Simulation summary

With LDA, we obtain for a sheet of VS2 (two layers, turned 180°, S over V) a net spin moment of 0.00 Bohr magnetons per atom.
With PBEsol, we obtain for CeYCu$_4$Si$_2$Ge$_2$ (P4mm) (1 + 1 superlattice) a net spin moment of 0.04 Bohr magnetons per atom.
Calculations on HfZrCr$_2$C$_2$N$_2$ (P3m1) (1 + 1 superlattice) with r2SCAN (remark: not the ground state) yield a net spin moment of 0.58 Bohr magnetons per atom.
Calculations on Fe2MnCoB4 (Pm) (2 + 2 superlattice) with PBE yield a net spin moment of 0.54 Bohr magnetons per atom.
With r2SCAN+rVV10, we obtain for a two-dimensional structure of chromium selenide CrSe$_2$ (two layers, turned 180°, Se over Se) a net spin moment of 0.78 Bohr magnetons per atom.
With LDA, we obtain for the cadmium manganese oxide CdMnO$_2$ (P3m1) (remark: not the ground state) a net spin moment of 1.20 Bohr magnetons per atom.
With WC, we obtain for the titanium tantalum chromium carbide Ti$_2$TaCrC$_2$ (P6$_3$/mmc) a net spin moment of 0.35 Bohr magnetons per atom.
Experiment gives Cu2MnIn (Fm-3m) a saturation moment per atom of 0.988 μB (Heusler, 0 K). With PBEsol, we obtain for Heusler Cu$_2$MnIn a net spin moment of 0.92 Bohr magnetons per atom.
Calculations on intermetallic CoPtNi$_2$Cu$_2$ (P3m1) (1 + 1 superlattice) with r2SCAN+rVV10 yield a net spin moment of 0.54 Bohr magnetons per atom.
Calculations on a sheet of VTe2 (two layers, turned 180°, Te over a deeper Te) with LDA (VWN) yield a net spin moment of 0.00 Bohr magnetons per atom.
Calculations on the iron cobalt nitride Fe$_2$Co$_2$N (P4/mmm) with PBE yield a net spin moment of 1.57 Bohr magnetons per atom.
With r2SCAN, we obtain for the manganese cobalt nickel silicide Mn$_2$CoNiSi$_2$ (P$\bar{6}$m2) (1 + 1 superlattice) a net spin moment of 1.03 Bohr magnetons per atom.
Calculations on MnSSe (P2/m) with HSE06 yield a net spin moment of 1.00 Bohr magnetons per atom.
With PBE, we obtain for intermetallic PdIrCo$_4$Pt$_2$ (P2/m) (1 + 1 superlattice) a net spin moment of 1.09 Bohr magnetons per atom.
Calculations on a sheet of Cr2S2Se with HSE06 yield a net spin moment of 1.20 Bohr magnetons per atom.
With PBE, we obtain for intermetallic IrNi$_3$ (R$\bar{3}$m) a net spin moment of 0.59 Bohr magnetons per atom.
With rev-vdW-DF2, we obtain for MoVS$_2$Se$_2$ (P3m1) a net spin moment of 0.13 Bohr magnetons per atom.
With LDA, we obtain for intermetallic TiCuNiAl (P4mm) a net spin moment of 0.00 Bohr magnetons per atom.
Calculations on the cadmium manganese nickel sulfide Cd$_2$MnNiS$_4$ (P3m1) (2 + 2 superlattice) with LDA yield a net spin moment of 0.71 Bohr magnetons per atom.
Calculations on ZnMnSe2 (P3m1) with LDA yield a net spin moment of 1.25 Bohr magnetons per atom.
With LDA, we obtain for VGeSe$_4$ (P$\bar{3}$m1) (1 + 1 superlattice) a net spin moment of 0.09 Bohr magnetons per atom.
With PW91, we obtain for the europium germanide EuGe$_2$ (P6/mmm) a net spin moment of 2.35 Bohr magnetons per atom.
Experiment gives TiCo2Al (Fm-3m) a saturation moment per atom of 0.1875 μB (5 K, SQUID magnetometry). With revPBE, we obtain for TiCo2Al (P4/mmm) a net spin moment of 0.27 Bohr magnetons per atom.
With WC, we obtain for intermetallic Co$_2$AgZn (C2/m) a net spin moment of 0.70 Bohr magnetons per atom.